Computed values

* Ag2SrO2 (I4_1/amd): r²SCAN+rVV10 total magnetic moment per atom 0.0 μ_B/atom
* PtRuF6 (R-3): DFT (r2SCAN) ΔEf -1.6 eV per atom
* CsK2Cd3As3 (P-62m): HSEsol total magnetic moment per atom 0.0 μ_B/atom
* KSnAs (Pnma): r²SCAN+rVV10 V/N 31 Å³/atom [experiment: KSnAs (P63mc): volume = 31.13 Å³/atom (diffraction)]
* Cs3NiO2(CO3) (P-1): r²SCAN+U theoretical lowest direct bandgap 1.73 eV
* CrMoCl6 (Cm): DFT (r2SCAN) V/N 24 Å³/atom
* alpha-PbO2-type GeO2 (Pbcn): hybrid DFT (HSE06) theoretical lowest direct bandgap 3.98 eV [experiment: GeO2 (rutile, P42/mnm): band gap = 4.68 eV (10 K, optical absorption)]
* Cu2CdO4 (Fd-3m): DFT (r2SCAN) maximum local magnetic moment 1.01 μB, μ0M 0.59 T, lowest energy among non-FM spin configurations, referenced to FM 7 meV per magnetic atom
* Li4Cr3F12 (Pnnn): r²SCAN+U crystallographic density Dx 3.32 g cm⁻³, formation energy ΔEcp relative to the most competing phases 31 meV/atom
* Be2Ga2Te4Se (C2): DFT (r2SCAN) theoretical energy band gap 1.5 eV
* CsWF4 (P4/mmm): r²SCAN+U V/N 20 Å³/atom
* Cr2F9 (P1), share: 10: HSE06 with 10% exact exchange band gap calculated using HSE06 with 10% Hartree–Fock exchange 0.00 eV
* ZrGeTe (Pnma): DFT (r2SCAN) V/N 22 Å³/atom [experiment: ZrGeTe (P4/nmm): volume = 21.42 Å³/atom (diffraction)]
* MnFeO2 (P-4m2): r²SCAN+U V/N 13 Å³/atom
* Tc2Be3B (P6_3/mmc): DFT (r2SCAN) ΔEf -0.3 eV per atom
* Ni2TeBr2 (R3m): DFT (r2SCAN) crystallographic density Dx 5.83 g cm⁻³, formation energy ΔEcp relative to the most competing phases 71 meV/atom, cohesive energy (E_coh) 3.28 eV per atom
* IrPSe (Pca2_1): DFT (r2SCAN) ΔEf -0.8 eV per atom
* LuOBr (R-3m): r²SCAN+rVV10 crystallographic density Dx 7.65 g cm⁻³, formation energy ΔEcp relative to the most competing phases -83 meV/atom, cohesive energy (E_coh) 6.17 eV per atom
* MnNb4N5 (R-3m), species: N2, start: crystal: DFT (r2SCAN) relative mass loss Δm/m0 on full N2 removal 14.1 %
* Pt3Pb2Se2 (R-3m): DFT (r2SCAN) crystallographic density Dx 12.15 g cm⁻³, formation energy ΔEcp relative to the most competing phases 71 meV/atom, cohesive energy (E_coh) 4.32 eV per atom, electronic density of states at the Fermi level N(EF) 0.23 per eV per atom
* Mn5GeO8 (C2): DFT (r2SCAN) maximum local magnetic moment 4.00 μB, μ0M 0.23 T, absolute value of the spin polarization at EF 14 %, lowest energy among non-FM spin configurations, referenced to FM -86 meV per magnetic atom
* spinel MnV2O4: DFT (r2SCAN) crystallographic density Dx 4.83 g cm⁻³, formation energy ΔEcp relative to the most competing phases -39 meV/atom, cohesive energy (E_coh) 5.90 eV per atom [experiment: density = 4.76 g/cm³ (cubic spinel, pycnometry)]
* P4S3 (R3m): r²SCAN+rVV10 V/N 24 Å³/atom [experiment: P4S3 (Pnma): volume = 24.29 Å³/atom (diffraction)]
* Be2(BO3)Br (R32): r²SCAN+rVV10 ΔEf -2.5 eV per atom
* Ni9ZnAs2 (I4/mmm): DFT (r2SCAN) ΔEf -0.1 eV per atom
* La3Os2Cu2Br2 (P3m1): DFT (PBE) maximum local magnetic moment 0.16 μB, μ0M 0.04 T, absolute value of the spin polarization at EF 29 %, lowest energy among non-FM spin configurations, referenced to FM 0.0 meV per magnetic atom
* VPtSi (Pnma): DFT (r2SCAN) maximum local magnetic moment 1.94 μB, μ0M 0.00 T, lowest energy among non-FM spin configurations, referenced to FM -196 meV per magnetic atom
* MnAu(SO4)2 (P-1): r²SCAN+U crystallographic density Dx 4.57 g cm⁻³, formation energy ΔEcp relative to the most competing phases 31 meV/atom
* CaC2 (I4/mmm): a fit to the RPA's screening (on r²SCAN's bands) inverse screening length 1.35 Å⁻¹
* Li6PdBr6Cl2 (I4/mmm): DFT (r2SCAN) crystallographic density Dx 3.63 g cm⁻³, formation energy ΔEcp relative to the most competing phases 50 meV/atom, cohesive energy (E_coh) 3.13 eV per atom
* AlTiTaO6 (P4_2nm): DFT (r2SCAN) shear elastic modulus 128 GPa, modulus of elasticity 325 GPa
* Be2AlB2 (R-3m): DFT (r2SCAN) ΔEf 0.1 eV per atom